When FeNi<sub>6</sub>Pt in P4/mmm (-1.5% uniaxial strain along [001]) is calculated with EAM (force field), the average volume per atom is 11 A^3/atom. We ran DFT (PBEsol) on TiTaW2 in P-3m1 and found that its average volume per atom is 16 A^3/atom. When NdNi₉Au₂ in #166 is calculated with DFT (PBE), the average volume per atom is 13 A^3/atom. When Ta2Nb2AsP3 in C2 is calculated with PET-MAD-S 1.6 (machine-learned potential), the average volume per atom is 16 A^3/atom. We ran r2SCAN meta-GGA on AuCl<sub>6</sub>Cs<sub>2</sub>Ga in Fm-3m and found that its average volume per atom is 27 A^3/atom. When RbFeF4 in P4/mmm is calculated with PET-OMat-S (machine-learned potential), the average volume per atom is 17 A^3/atom. In experiments on RbFeF4 (Pbcm), the volume is 15.30 Å³/atom (diffraction). We ran MACE-MPA-0 (machine-learned potential) on YNbO4 in P-4m2 (at 12 GPa) and found that its average volume per atom is 11 A^3/atom. In experiments on YNbO4 (C2/c) at ambient pressure, the volume is 12.22 Å³/atom (diffraction). We ran DFT (PBE) on Al<sub>2</sub>C<sub>4</sub>Nb<sub>3</sub>Ti<sub>3</sub> in P3m1 and found that its average volume per atom is 13 A^3/atom. We ran SevenNet-0 (machine-learned potential) on Al<sub>5</sub>InSb<sub>6</sub> in Cm and found that its average volume per atom is 31 A^3/atom. When SiC3 in Pmm2 is calculated with PBE+D3(BJ), the average volume per atom is 11 A^3/atom. We ran r2SCAN meta-GGA on C<sub>12</sub>CdLi in P6/mmm (remark: doubtful: it relaxed to a cell whose proportions differ from the given one's by over 8%) and found that its average volume per atom is 12 A^3/atom. When HfN<sub>3</sub>Nb<sub>2</sub> in I4/mmm is calculated with PET-MAD-S 1.6 (machine-learned potential), the average volume per atom is 11 A^3/atom. When CuPt in Cmmm is calculated with PW91, the average volume per atom is 14 A^3/atom. We ran DFT (PBE) on ordered SnS<sub>0.5</sub>Se<sub>0.5</sub> in R-3m and found that its average volume per atom is 26 A^3/atom. We ran DFT (PBE) on ordered Hf<sub>0.4</sub>Zr<sub>0.6</sub>O<sub>2</sub> in R-3m (at 4 GPa) and found that its average volume per atom is 11 A^3/atom. We ran DFT (PBEsol) on AlN<sub>3</sub>Y<sub>2</sub> in R3 and found that its average volume per atom is 15 A^3/atom. When O<sub>2</sub>SnZn in I4mm is calculated with MACE-MPA-0 (machine-learned potential), the average volume per atom is 16 A^3/atom. When InNi<sub>2</sub>O<sub>6</sub>Sb in R3 (+2% biaxial strain in the (0001) plane) is calculated with MACE-MPA-0 (machine-learned potential), the average volume per atom is 12 A^3/atom. We ran MACE-MPA-0 (machine-learned potential) on HgSeTeZn in R3m (-2% uniaxial strain along [0001]) and found that its average volume per atom is 30 A^3/atom. When Cd<sub>4</sub>Hg<sub>2</sub>SSe<sub>5</sub> in P3m1 (+0.5% uniaxial strain along [0001]) is calculated with r2SCAN meta-GGA, the average volume per atom is 29 A^3/atom. When PdRuSi<sub>2</sub>Zr in I-4m2 is calculated with PET-OMat-S (machine-learned potential), the average volume per atom is 16 A^3/atom. We ran Stillinger-Weber (force field) on Cd<sub>6</sub>S<sub>3</sub>SeTe<sub>2</sub> in P3m1 (+3% biaxial strain in the (0001) plane) and found that its average volume per atom is 29 A^3/atom. When AgCu11Al4 in P-4m2 (at 3 GPa) is calculated with EAM (force field) (remark: doubtful: it relaxed to a cell whose proportions differ from the given one's by over 8%), the average volume per atom is 13 A^3/atom. We ran PET-OMAD-S (machine-learned potential) on C<sub>2</sub>NbZr in R-3m and found that its average volume per atom is 12 A^3/atom.